When LaMnFeGe2 (space group I-4m2) is calculated with r²SCAN, the modulus of elasticity in shear is 59 GPa and the E is 144 GPa.
When cubic Cu3HfTe4 (space group P-43m) is calculated with r²SCAN, the modulus of elasticity in shear is 16 GPa and the E is 41 GPa.
When LiNiIrF6 (space group P42nm) is calculated with r2SCAN+U, the modulus of elasticity in shear is 28 GPa and the E is 77 GPa.
When ZrTaB4 (space group P6/mmm) is calculated with r²SCAN, the modulus of elasticity in shear is 230 GPa and the E is 541 GPa.
When cubic W7Mo (space group Im-3m) is calculated with r²SCAN, the modulus of elasticity in shear is 154 GPa and the E is 397 GPa.
We ran GGA-PBEsol on B1 TiC and found that its modulus of elasticity in shear is 190 GPa and its E is 461 GPa. Experimentally, it has a shear modulus of 182 GPa (cubic, polycrystal, 293 K) and a Young's modulus of 450 GPa (fcc).
When HfFeGe (space group P-62m) is calculated with r²SCAN, the modulus of elasticity in shear is 85 GPa and the E is 213 GPa.
When trigonal TiMnAs2 (space group P-3m1) is calculated with r²SCAN, the modulus of elasticity in shear is 63 GPa and the E is 153 GPa.
When tetragonal Ag4Sn (space group I4/m) is calculated with r2SCAN+rVV10, the modulus of elasticity in shear is 27 GPa and the E is 75 GPa.
When Bi4Mn3ScO12 (space group C2) is calculated with r²SCAN, the modulus of elasticity in shear is 59 GPa and the E is 148 GPa.
When trigonal SrCd2Cl6 (space group P-31m) is calculated with r2SCAN+rVV10, the modulus of elasticity in shear is 12 GPa and the E is 33 GPa.
We ran r2SCAN+rVV10 on monoclinic Sr2HgZn2(PO4)2(TeO3)2 (space group P21/c) and found that its modulus of elasticity in shear is 28 GPa and its E is 74 GPa.
When Fe7Co24Sn (space group Pm-3m) is calculated with r²SCAN, the modulus of elasticity in shear is 68 GPa and the E is 184 GPa.
When Rb3CoF6 (space group Fm-3m) is calculated with r2SCAN+rVV10, the modulus of elasticity in shear is 15 GPa and the E is 41 GPa.
When hexagonal HoAuIn (space group P-62m) is calculated with r²SCAN, the modulus of elasticity in shear is 42 GPa and the E is 109 GPa.
When triclinic NiV11O18 (space group P1) is calculated with r²SCAN, the modulus of elasticity in shear is 74 GPa and the E is 199 GPa.
We ran r2SCAN+rVV10 on rhombohedral BaThN2 (space group R-3m) and found that its modulus of elasticity in shear is 59 GPa and its E is 152 GPa.
We ran r2SCAN+U+rVV10 on trigonal ZnMnTeO6 (space group P312) and found that its modulus of elasticity in shear is 70 GPa and its E is 184 GPa.
We ran r²SCAN on M-type YTaO4 and found that its modulus of elasticity in shear is 78 GPa and its E is 202 GPa. Experimentally, YTaO4 (P2/c) has a Young's modulus of 182 GPa (film, nanoindentation).
When hexagonal Mn2Ge (space group P63/mmc) is calculated with r²SCAN, the modulus of elasticity in shear is 45 GPa and the E is 115 GPa.
We ran r²SCAN on triclinic Cu8FeGa7O16 (space group P1) and found that its modulus of elasticity in shear is 32 GPa and its E is 86 GPa.
We ran r²SCAN on orthorhombic LaCrO3 and found that its modulus of elasticity in shear is 98 GPa and its E is 250 GPa.
When rhombohedral Ti2CN (space group R-3m) is calculated with r2SCAN+rVV10, the modulus of elasticity in shear is 212 GPa and the E is 510 GPa. In the lab, Ti2CN (alloy, Fm-3m) shows a Young's modulus of 430 GPa (sound velocity).
When Hf3Cu4 (space group I4/mmm) is calculated with r²SCAN, the modulus of elasticity in shear is 60 GPa and the E is 157 GPa.